## HgZnSe2 (space group P3m1)
Stillinger-Weber (force field) results
remark: without LO-TO splitting
highest-frequency Γ mode without LO–TO splitting: 321 1/cm

## SnTi2PbO6 (space group P4/mmm, #123)
DFT-PBEsol results
lowest Γ-point phonon frequency excluding acoustic modes (imaginary reported as negative): -172.2 1/cm

## GeSiO4 (space group C2, #5), biaxial ε_∥ = +1.6%, (001) plane
DFT-PBEsol results
mean atomic volume: 16.1 Å³ per atom

## B2 RhMg
PET-MAD-S 1.6 (machine-learned potential) results
mean atomic volume: 14.7 Å³ per atom
experiment: volume 14.88 Å³/atom (diffraction)

## CdNaAsO4 (space group Pnma, #62)
DFT-PBE results
calculated band gap: 2.16 eV

## HfMgSb2 (space group R-3m, #166)
PET-OMAD-S (machine-learned potential) results
mean atomic volume: 24.8 Å³ per atom

## CoFeB (space group Fmmm, #69)
DFT-r2SCAN results
net magnetic moment μ: 1.22 μB/atom

## KScHf2O6 (space group Amm2), at 10 GPa
DFT-PBE results
longest K bond length in the first coordination shell: 3.539 Å
volume strain ε_V: -6.226 %

## NiFe (space group Pm-3m), at 7.5 GPa
revPBE results
average DOS within approximately ±0.2 eV of the Fermi level: 1.527 states/eV per atom
spin polarisation of the electronic states near the Fermi level: -81.55 %
largest atomic spin magnetic moment: 2.780 μ_B
experiment: Fe0.5Ni0.5 (alloy, Fm-3m) at ambient pressure: ordered moment 2.54 μB (single crystal, for Fe, 300 K, disordered, neutron scattering)

## cubic perovskite MnTlF3, ε_[001] = +2.25%, uniaxial
PBEsol+U results
net magnetic moment μ: 0.00 μB/atom

## TiWS4 (space group Imma, #74), under 15 GPa pressure
GFN1-xTB (tight binding) results
mean atomic volume: 14.2 Å³ per atom

## B2 AlRu
DFT-PBE results
average DOS within approximately ±0.2 eV of the Fermi level: 0.813 states/eV per atom
⟨v_F⟩: 5.455 10⁵ m/s
direction-averaged Drude plasma frequency: 7.699 eV
orientationally averaged ρλ figure of merit: 5.615 10⁻¹⁶ Ω m²

## Nb2TaN3 (space group P-3m1, #164)
MACE-MPA-0 (machine-learned potential) results
formation energy per atom: -0.94 eV per atom

## Cu4InBi (space group P-6m2)
DFT-r2SCAN results
mean atomic volume: 16.7 Å³ per atom

## Bi5Ga4In (space group R3m, #160)
DFT-PBE results
formation energy per atom: 0.02 eV per atom

## GaCuBS4 (space group I-4, #82)
MACE-MPA-0 (machine-learned potential) results
C44: 32.86 GPa

## trigonal Mg3As2, biaxial ε_∥ = +2%, (10-10) plane
DFT-PBE results
mean atomic volume: 22.1 Å³ per atom
experiment: unstrained Mg3As2 (Pn-3m): volume 22.70 Å³/atom (diffraction)

## Mg3HgS2Se2 (space group P3m1, #156)
DFT-PBEsol results
remark: without LO-TO splitting
highest-frequency Γ mode without LO–TO splitting: 361 1/cm

## Sn2Cd3Pt3 (space group Pm, #6), ε_[001] = +1%, uniaxial
DFT-PBE results
mean atomic volume: 20.8 Å³ per atom

## MoNb4N5 (space group R-3m, #166), under 10 GPa pressure
DFT-PBEsol results
volume strain ε_V: -2.743 %

## AlBi3O6 (space group R3, #146)
DFT-PBE results
crystallographic density D_x: 8.514 g/cm³
average nearest-neighbour interatomic distance: 2.075 Å
lattice parameter a: 5.826 Å
cell length c: 14.93 Å
average distance from the Bi site to its 6 nearest neighbors: 2.420 Å

## ZrTi2O6 (space group Immm, #71), at the lattice parameters of Hf2ZrO6
DFT-r2SCAN results
remark: doubtful
electron effective mass: 1.94 m₀

## GaAsP2S6 (space group R3, #146)
rVV10 results
crystallographic density D_x: 2.850 g/cm³
average nearest-neighbour interatomic distance: 2.218 Å
lattice parameter a: 6.424 Å
cell length c: 19.51 Å
mean first-shell distance ⟨R⟩ for the S site: 2.066 Å

## SnZrBa2O6 (space group P4/mmm, #123), ε_[001] = -2%, uniaxial
DFT-PBEsol results
remark: doubtful
harmonic average of the effective mass of holes over crystal directions: 1.085 m₀

## Al6WNb (space group P4/mmm, #123), under 16 GPa pressure
rev-vdW-DF2 results
average DOS within approximately ±0.2 eV of the Fermi level: 0.397 states/eV per atom

## Fe3SSe2 (space group P4/nmm, #129)
rev-vdW-DF2 results
lattice parameter a: 3.626 Å
cell length c: 15.85 Å
crystallographic density D_x: 5.699 g/cm³
average nearest-neighbour interatomic distance: 2.229 Å

## wurtzite HgTe (space group P6_3mc, #186), biaxial ε_∥ = +2.4%, (11-20) plane
DFT-PBE results
ε_⊥ (normal to the (11-20) plane): -2.067 %

## Co2ThGe2 (space group P4/nmm, #129)
SevenNet-0 (machine-learned potential) results
bulk elastic modulus: 140 GPa

## GeSi5 (space group P3m1, #156)
DFT-PBEsol results
crystallographic density D_x: 2.869 g/cm³
average nearest-neighbour interatomic distance: 2.361 Å
lattice parameter a: 3.874 Å
cell length c: 9.487 Å
average distance from the Ge site to its 4 nearest neighbors: 2.391 Å

## SnTiSr2O6 (space group P4/mmm, #123)
PET-OMat-S (machine-learned potential) results
mean atomic volume: 13.1 Å³ per atom

## CdPbSiTe4 (space group R3m, #160)
SevenNet-l3i5 (machine-learned potential) results
lowest Γ-point phonon frequency excluding acoustic modes (imaginary reported as negative): 16.40 1/cm

## Mg2PBr (space group R3m, #160), at the lattice parameters of Mg2PI
PET-OMat-S+D3(BJ) (machine-learned potential) results
C44: 4.27 GPa
Hill-averaged Poisson ratio: 0.254
v_L (polycrystal): 3.107 km/s
shear sound speed (polycrystalline): 1.785 km/s
Debye temperature from elastic constants: 192.3 K